Calculated properties

Formula, Space group, Theory, Bulk modulus [GPa], experimental value
InGaAl2P4, R3m, PBE+D3(BJ), 80, -
In8P3NAs4, R3m, PET-OMAD-S (machine-learned potential), 61, -
rock-salt SnSe, -, PET-MAD-S 1.6 (machine-learned potential), 50, "SnSe (alpha-SnSe, GeS type, orthorhombic Pnma): bulk modulus 31.1 GPa (synchrotron powder XRD in DAC)"
Cr5Te5S3, Cm, SevenNet-l3i5 (machine-learned potential), 37, -